Q: What does HISS give for a thin film exposing the (100) face of Ta3Mo intermetallic (t_film ≈ 9 Å, surface ∥ parent {110}_cubic)?
A: The calculated band gap is 0.00 eV.

Q: What does HSE06 give for BeZn3SeTe3 in Cm?
A: The calculated band gap is 1.98 eV.

Q: What does HSE06 give for tetragonal Ti3MoCu2 intermetallic in P4/mmm?
A: The calculated band gap is 0.00 eV.

Q: What does HSE06 give for the (1 1 0) face of monoclinic Sr4Cu2Al3 intermetallic in C2/m (11.7 Å thin film)?
A: The calculated band gap is 0.00 eV.

Task: estimate the r2SCAN+D3(BJ) result for orthorhombic cesium sodium platinum arsenide (CsNaPtAs2) in Cmcm.
Answer: calculated band gap 0.99 eV

Q: What does optPBE-vdW give for the (10-10) face of hexagonal La2RuIr3 intermetallic in P63/mmc (14.1 Å thin film)?
A: The calculated band gap is 0.00 eV.

Task: estimate the PBEsol result for the (1 1 0) face of tetragonal Zr2MnCu intermetallic in P4/mmm (4.5 Å thin film).
Answer: calculated band gap 0.00 eV

Task: estimate the r2SCAN result for tetragonal Cs3Ag2Cl3I2 in I4/mmm.
Answer: calculated band gap 1.55 eV

Task: estimate the HSE06+D3 result for orthorhombic MoSSe in Pmmn.
Answer: calculated band gap 1.44 eV
In the lab, MoSSe (P3m1) shows a band gap of 1.96 eV (film, 1 layer, 13 K, scanning tunnelling spectroscopy).

Task: estimate the HSE06 result for the (1 0 0) face of tetragonal Y2Ag2Sn intermetallic in P4/mbm (3.8 Å thin film).
Answer: calculated band gap 0.00 eV

Q: What does MS1 give for the (100) surface of LaAu2GaSn in P4/nmm (9.1 Å film)?
A: The calculated band gap is 0.00 eV.

Q: What does MS0 give for a thin film exposing the (10-10) face of tungsten titanium oxide (WTi2O6) (thickness: approx. 13 Å, indexing: ordered cell)?
A: The calculated band gap is 0.00 eV.

Q: What does N12-SX give for a 2D form of monoclinic titanium tin sulfide (TiSn3S8) in P2/m (1-layer slab)?
A: The calculated band gap is 1.42 eV.

Q: What does HSE06 give for the (110) surface of Co2AlSi in P4/mmm (11.4 Å film)?
A: The calculated band gap is 0.00 eV.

Q: What does r2SCAN give for the (0 0 1) face of tetragonal VCu2 intermetallic in I4/mmm (11.3 Å thin film)?
A: The calculated band gap is 0.00 eV.

Q: What does HSE06 give for monoclinic Mg2Zn4Se4TeS in Cm?
A: The calculated band gap is 2.50 eV.